{"compound": "Ga₅AlPAs₅", "space_group": "P3m1", "system": "ε_[11̄00] = +0.5%, uniaxial", "method": "GFN1-xTB (tight binding)", "average volume per atom [Å³/atom]": 23.4}
{"compound": "In₅P₂AsBi₂", "space_group": "Cm", "method": "PET-OMAD-S (machine-learned potential)", "lowest q = 0 optical phonon frequency ν_opt (minus sign if imaginary) [cm^-1]": 28.06}
{"compound": "HfSn₂Te₃S₂Se", "system": "nanosheet, both in-plane lattice constants changed by -0.5%", "method": "GGA-PBE", "computed VBM–CBM gap [eV]": 0.00}
{"compound": "Fe₃Pt₂Pd₃Mn₄", "space_group": "P2/m", "method": "GGA-PBEsol", "remark": "not the ground state", "average volume per atom [Å³/atom]": 13.5}
{"compound": "Cu2MnSnO4", "space_group": "I-42m", "method": "GGA-PBE", "ΔE_f [eV per atom]": -0.91}
{"compound": "ordered ZnS₀.₅Se₀.₅", "space_group": "P6₃mc", "method": "HSE06@PBE", "computed VBM–CBM gap [eV]": 2.63}
{"compound": "tiemannite (HgSe)", "system": "under 2 GPa", "observed": "HgSe (F-43m) at ambient pressure: band gap = 0.0 eV (zero-gap material)", "method": "HSEsol", "computed VBM–CBM gap [eV]": 0.00}
{"compound": "GePSe3", "space_group": "C2/m", "method": "rev-vdW-DF2", "m_h* (harmonic average over directions) [mₑ]": 0.420}
{"compound": "L10 NiFe", "space_group": "P4/mmm", "system": "ε_biax = -1% in the (001) plane", "observed": "unstrained Fe0.5Ni0.5 (alloy, Fm-3m): saturation moment per atom = 1.56 μB (single crystal, 300 K, disordered, volume magnetization)", "method": "r2SCAN meta-GGA", "total magnetic moment per atom [μB/atom]": 1.74}
{"compound": "Ba₃RhNbO₇", "space_group": "I4mm", "method": "MACE-MPA-0 (machine-learned potential)", "average volume per atom [Å³/atom]": 15.6}
{"compound": "Pb3Hg3S2Se4", "space_group": "P4mm", "method": "GGA-PBEsol", "remark": "doubtful: it includes the strain energy of another functional's geometry", "ΔE_f [eV per atom]": -0.27}
{"compound": "fluorite-type ZrH₂", "method": "r2SCAN meta-GGA", "remark": "without LO-TO splitting", "highest Γ-point phonon frequency [cm^-1]": 1231}
{"compound": "Zn2STe", "space_group": "P3m1", "method": "Stillinger-Weber (force field)", "average volume per atom [Å³/atom]": 24.3}
{"compound": "CsCu₂Cl₃", "space_group": "Cmcm", "system": "ε_biax = -0.8% in the (001) plane", "method": "r2SCAN meta-GGA", "electron band mass [mₑ]": 0.42}
{"compound": "ordered In₀.₅Al₀.₅N", "space_group": "P3m1", "system": "in the GaAlN₂ lattice", "observed": "In0.5Al0.5N (alloy, wurtzite, P63mc): optical gap = 2.56 eV (film, sputtered on sapphire, degenerate n-type 10^20-10^21 cm-3, Burstein-Moss shifted)", "method": "WC", "computed VBM–CBM gap [eV]": 1.66}
{"compound": "Mn3Ni4Ge4", "space_group": "Immm", "method": "GGA-PBE", "ΔE_f [eV per atom]": -0.16}
{"compound": "LuOCl", "space_group": "P4/nmm", "method": "r2SCAN meta-GGA", "remark": "doubtful: it relaxed to a cell whose proportions differ from the given one's by over 8%", "lowest q = 0 optical phonon frequency ν_opt (minus sign if imaginary) [cm^-1]": 76.81, "mean high-frequency relative permittivity": 3.784, "mean long-wavelength refractive index": 1.945, "optical birefringence (extraordinary minus ordinary)": -0.132}
{"compound": "Sn₂GeSiO₈", "space_group": "P1", "method": "rigid-ion Morse (force field)", "average volume per atom [Å³/atom]": 10.4}
{"compound": "Ba₂NF", "space_group": "P3̄m1", "system": "ε_biax = +1.5% in the (0001) plane", "method": "GGA-PBE", "m_h* (harmonic average over directions) [mₑ]": 2.542, "E_strain [meV per atom]": 3.491, "mean biaxial stress (tension positive) [GPa]": 1.641}
{"compound": "TiTaW₂Mo₄", "space_group": "R3̄m", "method": "PET-OMat-S (machine-learned potential)", "average volume per atom [Å³/atom]": 16.1}
{"compound": "rock-salt ScN", "space_group": "Fm3̄m", "system": "+4.5% biaxial strain in (001), no Poisson relaxation", "observed": "ScN (Fm-3m): highest zone-centre phonon = 340.7 cm⁻¹ (film, spectroscopic ellipsometry)", "method": "GGA-PBE", "remark": "without LO-TO splitting", "highest Γ-point phonon frequency [cm^-1]": 284}
{"compound": "ordered Sn₀.₂₅Si₀.₇₅", "space_group": "P3m1", "system": "in the GeSi₃ lattice", "method": "GGA-PBE", "lowest q = 0 optical phonon frequency ν_opt (minus sign if imaginary) [cm^-1]": 32.71}
{"compound": "wurtzite AlSb", "observed": "AlSb (zincblende, F-43m): bulk modulus = 58.2 GPa", "method": "GGA-PBEsol", "B_0 [GPa]": 54}
{"compound": "TaRhCo₂", "space_group": "P4/mmm", "system": "ε_biax = +1.5% in the (100) plane", "method": "GGA-PBE", "lowest q = 0 optical phonon frequency ν_opt (minus sign if imaginary) [cm^-1]": 123.7}